When Al(C) in rhombohedral MgSnC2O6 [R-3] (1 out of 14) is calculated with GGA-PBEsol, the computed largest spacing between adjacent energy levels near the Fermi level is 3.245 eV and the computed HOMO-LUMO energy gap ΔEHL is 0.000 eV.
We ran HSE on tetragonal Nb2Co2GaSb [I-42d] and found that its computed largest spacing between adjacent energy levels near the Fermi level is 1.270 eV and its computed HOMO-LUMO energy gap ΔEHL is 1.270 eV.
We ran GGA-PBEsol on Pb(Tl) (site 2 of 2) in monoclinic NaTl3Cu4Te2O12 [C2/m] (1 out of 6) (remark: not the ground state; doubtful) and found that its computed largest spacing between adjacent energy levels near the Fermi level is 0.227 eV.
We ran GGA-PBEsol on Mn(Ag) in trigonal silver hexafluorotitanate (Ag2TiF6) [P-31m] (1 out of 6) (remark: doubtful: the moment doesn't fit the electron count, so bands are partly filled on this k-mesh) and found that its computed largest spacing between adjacent energy levels near the Fermi level is 1.089 eV and its computed HOMO-LUMO energy gap ΔEHL is 0.000 eV.
We ran DD-RSH-CAM on Si(As) (site 2 of 2) in orthorhombic Cs2As3 [Fmmm] (1 out of 18) and found that its computed largest spacing between adjacent energy levels near the Fermi level is 0.972 eV, its computed HOMO-LUMO energy gap ΔEHL is 0.972 eV, its net spin magnetic moment per cell is 1 μ_B and its largest atomic spin magnetic moment is 0.196 μ_B.
We ran HSE on Sb(Se) in orthorhombic Cs2MnSe2 [Ibam] (1 out of 12) (remark: not the ground state) and found that its computed largest spacing between adjacent energy levels near the Fermi level is 1.277 eV, its computed HOMO-LUMO energy gap ΔEHL is 0.840 eV, its net spin magnetic moment per cell is 29 μ_B and its largest atomic spin magnetic moment is 4.474 μ_B.
We ran HSE on monoclinic Ge4Si [Cm] and found that its computed largest spacing between adjacent energy levels near the Fermi level is 1.002 eV and its computed HOMO-LUMO energy gap ΔEHL is 1.002 eV. In experiments on Ge0.8Si0.2 (diamond, random alloy, Fd-3m), the band gap is 0.85 eV (300 K).
We ran LAK on Ge(Al) in orthorhombic LiAlSi2O6 [C222] (1 out of 4) and found that its computed largest spacing between adjacent energy levels near the Fermi level is 3.434 eV and its computed HOMO-LUMO energy gap ΔEHL is 0.866 eV.
When P(O) (3-fold site) in monoclinic LiH3O2 [C2/m] (1 out of 16) is calculated with HSE03, the computed largest spacing between adjacent energy levels near the Fermi level is 2.526 eV, the computed HOMO-LUMO energy gap ΔEHL is 1.764 eV, the net spin magnetic moment per cell is 1 μ_B and the largest atomic spin magnetic moment is 0.375 μ_B.
We ran HSE on tetragonal Ga4AlSb5 [I-4m2] and found that its computed largest spacing between adjacent energy levels near the Fermi level is 0.957 eV and its computed HOMO-LUMO energy gap ΔEHL is 0.957 eV. When Al0.2Ga0.8Sb (alloy, F-43m) is measured, the band gap is 0.94 eV (300 K, cast ingot, p-type 8.6e17 to 2.8e18 cm-3, optical).
We ran r²SCAN on Se(Cl) in tetragonal Cs2AgAuCl2Br4 [I4/mmm] (1 out of 8) and found that its computed largest spacing between adjacent energy levels near the Fermi level is 0.214 eV and its computed HOMO-LUMO energy gap ΔEHL is 0.000 eV.
When a neutral As vacancy in In2Al2P3As [Cmm2] (32-atom cell) is calculated with r²SCAN, the computed largest spacing between adjacent energy levels near the Fermi level is 1.007 eV and the computed HOMO-LUMO energy gap ΔEHL is 0.000 eV.
When Ga(Mg) in tetragonal Mg2ZrO4 [I4_1/amd] (1 out of 8) is calculated with r²SCAN, the computed largest spacing between adjacent energy levels near the Fermi level is 4.566 eV and the computed HOMO-LUMO energy gap ΔEHL is 0.000 eV.
We ran optB88-vdW on Ca4Sb2S [I-42d] and found that its computed largest spacing between adjacent energy levels near the Fermi level is 1.133 eV and its computed HOMO-LUMO energy gap ΔEHL is 1.133 eV.
We ran HSE on neutral Vac(Si) (site 2 of 2) in monoclinic Hf3Si3N8 [C2] (cell size N_atoms = 28) (remark: doubtful: the cell, or its vacuum, may be too small for this result) and found that its computed largest spacing between adjacent energy levels near the Fermi level is 1.591 eV, its computed HOMO-LUMO energy gap ΔEHL is 0.406 eV, its net spin magnetic moment per cell is 1.999 μ_B and its largest atomic spin magnetic moment is 0.346 μ_B.
When neutral Vac(S) (site 2 of 5) in a sheet of Sn4GeS5Se5 (cell size N_atoms = 30) is calculated with HSE, the computed largest spacing between adjacent energy levels near the Fermi level is 1.568 eV and the computed HOMO-LUMO energy gap ΔEHL is 1.568 eV.
When orthorhombic MgCdZn2O4 [Cmmm] is calculated with DD-r2SCANH, the computed largest spacing between adjacent energy levels near the Fermi level is 3.423 eV and the computed HOMO-LUMO energy gap ΔEHL is 3.423 eV.
When As substituting for Mg (site 1 of 2) in Mg3V2O8 [Cmce] (1 in 6) is calculated with HISS (remark: doubtful: the cell isn't fully relaxed), the computed largest spacing between adjacent energy levels near the Fermi level is 3.616 eV, the computed HOMO-LUMO energy gap ΔEHL is 3.616 eV, the net spin magnetic moment per cell is 1 μ_B and the largest atomic spin magnetic moment is 0.762 μ_B. Experimentally, undoped Mg3V2O8 (Cmce) has an optical gap of 3.85 eV (fundamental absorption boundary, optical absorption).
When Tl substituting for In (site 1 of 4) in InGaTe2 [P3m1] (8.33% Tl) is calculated with HSE06+D3, the computed largest spacing between adjacent energy levels near the Fermi level is 0.875 eV and the computed HOMO-LUMO energy gap ΔEHL is 0.875 eV.
We ran HSE on triclinic In3Ga3AlAs7 [P1] and found that its computed largest spacing between adjacent energy levels near the Fermi level is 0.944 eV and its computed HOMO-LUMO energy gap ΔEHL is 0.944 eV.
We ran r²SCAN on rhombohedral LuAlB2O6 [R-3] and found that its computed largest spacing between adjacent energy levels near the Fermi level is 6.494 eV and its computed HOMO-LUMO energy gap ΔEHL is 6.494 eV.
When antifluorite rubidium oxide is calculated with HSE, the computed largest spacing between adjacent energy levels near the Fermi level is 2.683 eV and the computed HOMO-LUMO energy gap ΔEHL is 2.683 eV.
When Be substituting for Ge in hexagonal-diamond Ge [P63/mmc] (2.78% Be) is calculated with HSE, the computed largest spacing between adjacent energy levels near the Fermi level is 0.311 eV and the computed HOMO-LUMO energy gap ΔEHL is 0.000 eV.
We ran DD-r2SCANH on As substituting for Al in AlN [Fm-3m] (1 in 27) and found that its computed largest spacing between adjacent energy levels near the Fermi level is 5.150 eV and its computed HOMO-LUMO energy gap ΔEHL is 5.150 eV. When undoped AlN (P63mc) is measured, the band gap is 6.02 eV (298 K, direct).